Computed values

GaNiPt<sub>2</sub> in P4/mmm, point defect V<sub>Pt</sub>[0], supercell size: 32 atoms, reference: pure elements / GGA-PBEsol / E<sub>f</sub>: 1.72 eV
Bi<sub>2</sub>Pd<sub>9</sub>Hf in P4/mmm, point defect N<sub>i</sub>[0], simulation box of 24 atoms / r2SCAN meta-GGA / largest displacement of a host atom: 0.248 Å
Ni<sub>5</sub>AsTe<sub>2</sub> in I4/mmm, sheet, 2 ML / HSE06+D3(BJ) / electronic density of states near the Fermi level (within about 0.2 eV): 0.387 states/eV per atom
InTi<sub>2</sub>S in R3m / PET-OMAD-S (machine-learned potential) / formation energy: -0.90 eV atom⁻¹
CuPS3 in P42/mnm, Se substituting for S (2-fold site), 1 in 24 / HSEsol / theoretical largest energy gap near the Fermi level: 2.166 eV / theoretical highest occupied to lowest unoccupied eigenvalue gap: 2.166 eV [lab value: undoped CuPS3 (P42/mnm): band gap 2.2 eV (298 K, UV-vis diffuse reflectance)]
ZnAgSr<sub>2</sub> in P4/mmm / GGA-PBEsol / electronic density of states near the Fermi level (within about 0.4 eV): 0.726 states/eV per atom
ordered Ba<sub>0.5</sub>Sr<sub>2.5</sub>Pd<sub>2</sub>Cd<sub>2</sub> in C2 / PET-OMat-S (machine-learned potential) / v<sub>t</sub> (polycrystal): 1.543 km s⁻¹ / Debye temperature from elastic constants: 164.6 K
Sr<sub>2</sub>ZnPBi(010) slab in P2<sub>1</sub>/m, 8.9 Å thick film / r²SCAN+SOC / electron affinity: 3.00 eV
PdY<sub>2</sub>Ge in Amm2 / MACE-MPA-0 (machine-learned potential) / volume per atom: 23.1 Å3/atom
PbFCl-type CeOCl, point defect Li<sub>i</sub>[0], simulation box of 24 atoms / MS-PBEl / net spin magnetic moment per cell: 9 μB / largest local magnetic moment (spin contribution): 1.013 μB
KCl3 in P-1, (001) surface, 15.2 Å film / DFT-LDA / electron affinity: 4.98 eV
Zn<sub>2</sub>HgS<sub>3</sub> in P2<sub>1</sub> / GGA-PBEsol (remark: doubtful: it relaxed to a cell whose proportions differ from the given one's by over 8%) / electron band mass: 0.12 m_e
molybdite (MoO<sub>3</sub>), point defect Ge<sub>O</sub> (site 1 of 3), Ge doping level: 4.17% / optPBE-vdW / theoretical highest occupied to lowest unoccupied eigenvalue gap: 0.000 eV
ZnNiIrTa in I-4m2 / DFT-LDA (remark: doubtful: it includes the strain energy of another functional's geometry) / formation energy: -0.42 eV atom⁻¹
WZnN<sub>2</sub> in P6<sub>3</sub>mc, point defect Bi<sub>W</sub>, substitution level 1/8 / r2SCAN meta-GGA / electronic density of states near the Fermi level (within about 0.4 eV): 0.148 states/eV per atom
Sr<sub>4</sub>Pd<sub>4</sub>Au<sub>4</sub>As<sub>4</sub>Bi<sub>3</sub>Sb in I4mm / HSEsol / volume per atom: 22.9 Å3/atom